Calculated properties

In experiments on Rb2PdC2 (P-3m1), the optical gap is 2.77 eV (at the absorption edge's inflection point, at an unstated temperature, by diffuse reflectance, on a powder). With HSE06@PBE, we obtain for Rb2PdC2 [#164] a calculated band gap of 2.55 eV. Calculations on a neutral tungsten-on-tellurium antisite defect in WSeTe [#187] (biaxially strained by -0.5% in the (0001) plane, supercell of 24 atoms, pure-element chemical potentials) with DFT (LDA) (remark: doubtful: it includes the strain energy of another functional's geometry) yield a formation energy of 4.43 eV. With HSE06@PBE, we obtain for the (010) surface of InGa2N3 [Cm] (5.0 Å film) a calculated band gap of 1.53 eV. Calculations on a sheet of In2TeSe [Cm] (2 layers) with DFT (LDA) (remark: doubtful) yield an ionization potential of 5.36 eV. In the lab, PbS0.5Se0.5 (alloy, Fm-3m) shows a band gap of 0.33 eV (300 K). With LAK, we obtain for ordered PbS0.5Se0.5 [#166] a calculated smallest direct gap of 0.943 eV. With DFT-PBEsol, we obtain for the (001) surface of cubic Na3SbSe4 [I-43m] (11.1 Å film) a mean distance to the nearest neighbour of 2.692 Å, a distance between the film's outermost nuclei of 10.35 Å and a shortest distance between two atoms of 2.482 Å. Calculations on the (11-20) face of NaSbTe2 [#156] (13.0-Å-thick slab) with DFT-PBEsol (remark: doubtful: the cells may differ in a second way, such as a distortion that only some of them made, so their differences needn't come from the stated change) yield a mean distance to the nearest neighbour of 2.846 Å and a shortest distance between two atoms of 2.721 Å. Calculations on a neutral silicon vacancy (next to 4 Si) in Si5C3 [#215] (Si-rich case, periodic cell with 32 atoms) with DFT-PBE (remark: doubtful: it includes the strain energy of another functional's geometry) yield a formation energy of 1.24 eV.